HSE06 hybrid DFT gives a neutral Zr antisite on the Ag site (Zr_Ag) (site 2 of 2) in Cs₂Ag₂ZrS₃Se (No. 1) (36-atom cell) a computed largest energy gap near the Fermi level of 1.575 eV, a computed energy gap between occupied and unoccupied states of 0.967 eV, a net μ_spin per cell of 1 μB and a highest spin moment of any atom of 0.195 μB. HSE06 hybrid DFT predicts that LiScRhSb (No. 216) has a computed largest energy gap near the Fermi level of 1.323 eV and a computed energy gap between occupied and unoccupied states of 1.323 eV. r2SCAN meta-GGA gives a neutral Mg vacancy in MgZn2O3 (P-3m1) (24-atom cell) a computed largest energy gap near the Fermi level of 2.318 eV and a computed energy gap between occupied and unoccupied states of 0.000 eV. Experimentally, MgZn2O3 (alloy, P63mc) has a band gap of 3.99 eV (film, optical transmission). SG4 predicts that Ga-site Al (Al_Ga) in Mg₂AgGaTe₄ (No. 121) (1 in 4) has a computed largest energy gap near the Fermi level of 1.288 eV and a computed energy gap between occupied and unoccupied states of 1.288 eV. HSE06 hybrid DFT predicts that a neutral In-site vacancy (V_In) in ordered In₀.₅Ga₀.₅MnO₃ (No. 146) (40-atom cell) has a computed largest energy gap near the Fermi level of 0.369 eV, a computed energy gap between occupied and unoccupied states of 0.000 eV, a net μ_spin per cell of 29 μB and a highest spin moment of any atom of 3.864 μB. HSE06 hybrid DFT gives Zn-site Al (Al_Zn) in CdZnGeSe₄ (No. 82) (1 in 5) a computed largest energy gap near the Fermi level of 1.634 eV and a computed energy gap between occupied and unoccupied states of 0.000 eV. PBEsol+D3(BJ) predicts that ordered Mg₀.₅Cd₀.₅Se₀.₇₅Te₀.₂₅ (No. 5) has a computed largest energy gap near the Fermi level of 1.450 eV and a computed energy gap between occupied and unoccupied states of 1.450 eV. HSE06 hybrid DFT predicts that ordered Ga₀.₆₂₅Al₀.₃₇₅As₀.₂₅Sb₀.₇₅ (No. 6) has a computed largest energy gap near the Fermi level of 0.589 eV and a computed energy gap between occupied and unoccupied states of 0.589 eV. HSE06 hybrid DFT gives a neutral Al antisite on the In site (Al_In) in ordered In₀.₅Al₀.₅I₂ (No. 11) (24-atom cell) a computed largest energy gap near the Fermi level of 3.342 eV and a computed energy gap between occupied and unoccupied states of 3.342 eV. r2SCAN meta-GGA predicts that a neutral S-site vacancy (V_S) (site 7 of 8) in ordered Hg₀.₃₇₅Zn₀.₆₂₅S (No. 6) (32-atom cell) has a computed largest energy gap near the Fermi level of 1.437 eV and a computed energy gap between occupied and unoccupied states of 1.437 eV. DD-RSH-CAM gives NbVO₅ (No. 62) a computed largest energy gap near the Fermi level of 4.388 eV and a computed energy gap between occupied and unoccupied states of 4.388 eV. HISS gives a neutral Al-site vacancy (V_Al) in a sheet of NaAlP₂Se₆ (40-atom cell) a computed largest energy gap near the Fermi level of 2.475 eV, a net μ_spin per cell of 3 μB and a highest spin moment of any atom of 0.274 μB. HSE06 hybrid DFT predicts that a neutral In-site vacancy (V_In) (site 4 of 7) in ordered In₀.₈₇₅Al₀.₁₂₅P₀.₁₂₅As₀.₈₇₅ (No. 25) (32-atom cell) has a computed largest energy gap near the Fermi level of 0.269 eV and a computed energy gap between occupied and unoccupied states of 0.000 eV. HSE06 hybrid DFT gives O-site P (P_O) in zircon lutetium vanadate (12.5% P) a computed largest energy gap near the Fermi level of 1.502 eV, a computed energy gap between occupied and unoccupied states of 1.502 eV, a net μ_spin per cell of 1 μB and a highest spin moment of any atom of 0.403 μB. Experimentally, undoped LuVO4 (I41/amd) has a band gap of 3.79 eV (normal-incidence reflectance maximum). HSE06 hybrid DFT predicts that Sr₄FeSbO₈ (No. 65) (remark: not the ground state) has a computed largest energy gap near the Fermi level of 3.220 eV, a computed energy gap between occupied and unoccupied states of 3.220 eV and a highest spin moment of any atom of 4.159 μB. HSE06 hybrid DFT gives a neutral S vacancy (next to 3 Cd and 1 Mg) in MgCd6ZnS8 (P-42m) (32-atom cell) a computed largest energy gap near the Fermi level of 2.354 eV and a computed energy gap between occupied and unoccupied states of 2.354 eV. HSE06 hybrid DFT predicts that a neutral Cl-site vacancy (V_Cl) in Rb₂PdBr₄Cl₂ (No. 139) (36-atom cell) has a computed largest energy gap near the Fermi level of 1.241 eV, a computed energy gap between occupied and unoccupied states of 1.241 eV, a net μ_spin per cell of 1 μB and a highest spin moment of any atom of 0.515 μB. HSE06+D3(BJ) gives Te-site Zn (Zn_Te) (6-fold site) in Te₄O₉ (No. 148) (1 in 8) (remark: doubtful: a missing or small moment may come from starting with too little spin, or none) a computed largest energy gap near the Fermi level of 2.903 eV and a computed energy gap between occupied and unoccupied states of 0.000 eV. DD-r2SCANH predicts that Ba₂SrPbSe₄ (No. 10) has a computed largest energy gap near the Fermi level of 3.308 eV and a computed energy gap between occupied and unoccupied states of 3.308 eV. r2SCAN+D3(BJ)-ATM gives a neutral Ca-site vacancy (V_Ca) in Ca₄Sb₂S (No. 122) (28-atom cell) (remark: doubtful) a computed largest energy gap near the Fermi level of 1.303 eV. HSE06 hybrid DFT predicts that Pb-site Mg (Mg_Pb) in scrutinyite (plumbic oxide) (12.5% Mg) (remark: doubtful: the moment doesn't fit the electron count, so bands are partly filled on this k-mesh) has a computed largest energy gap near the Fermi level of 0.417 eV, a computed energy gap between occupied and unoccupied states of 0.000 eV, a net μ_spin per cell of 2.25 μB and a highest spin moment of any atom of 0.458 μB. Measurements on undoped PbO2 (β, P42/mnm) find an optical gap of 1.7 eV. r2SCAN+rVV10 gives S-site Ge (Ge_S) in tungstenite (tungsten(IV) sulfide) (No. 194) (1 in 16) a computed largest energy gap near the Fermi level of 0.661 eV and a computed energy gap between occupied and unoccupied states of 0.000 eV. In experiments on undoped WS2 (2H, P63/mmc), the band gap is 1.35 eV (bulk). DD-r2SCANH predicts that Mg-site Au (Au_Mg) in MgAl₂GeO₆ (No. 15) (1 in 4) (remark: doubtful) has a computed largest energy gap near the Fermi level of 4.099 eV. RS-DDH predicts that RbKMg2Bi2 (P4mm) has a computed largest energy gap near the Fermi level of 0.967 eV and a computed energy gap between occupied and unoccupied states of 0.967 eV. r2SCAN+rVV10 gives As substituting for Ge (next to 3 Si and 1 Sn) in Sn3Ge2Si7 (Pm) (1 in 8) a computed largest energy gap near the Fermi level of 0.389 eV and a computed energy gap between occupied and unoccupied states of 0.000 eV. HSE06 hybrid DFT predicts that HgZn3Te4 (Pm) has a computed largest energy gap near the Fermi level of 1.420 eV and a computed energy gap between occupied and unoccupied states of 1.420 eV. TPSS predicts that In₂Ga₂Al₃P₇ (No. 1) has a computed largest energy gap near the Fermi level of 1.552 eV and a computed energy gap between occupied and unoccupied states of 1.552 eV. HSE06 hybrid DFT predicts that a neutral Se-site vacancy (V_Se) in Tl₃SeI (No. 194) (30-atom cell) has a computed largest energy gap near the Fermi level of 0.878 eV. DFT-LDA predicts that Zn-site Al (Al_Zn) (site 1 of 4) in MgHgZn₄Te₆ (No. 8) (8.33% Al) has a computed largest energy gap near the Fermi level of 0.565 eV and a computed energy gap between occupied and unoccupied states of 0.000 eV. HSE06 hybrid DFT predicts that CsGaBr4 (Pnma) has a computed largest energy gap near the Fermi level of 4.712 eV and a computed energy gap between occupied and unoccupied states of 4.712 eV. HSE06 hybrid DFT predicts that a neutral Zr-site vacancy (V_Zr) (8-fold site) in ordered Zr₀.₇₅Ti₀.₂₅O₂ (No. 121) (24-atom cell) has a computed largest energy gap near the Fermi level of 2.260 eV, a computed energy gap between occupied and unoccupied states of 0.681 eV, a net μ_spin per cell of 4 μB and a highest spin moment of any atom of 0.686 μB. TASK gives S-site Si (Si_S) in tetradymite (Bi₂Te₂S) (14.3% Si) a computed largest energy gap near the Fermi level of 1.049 eV and a computed energy gap between occupied and unoccupied states of 0.000 eV. In experiments on undoped Bi2Te2S (R-3m), the band gap is 0.22 eV (polycrystal, from the Seebeck coefficient against temperature).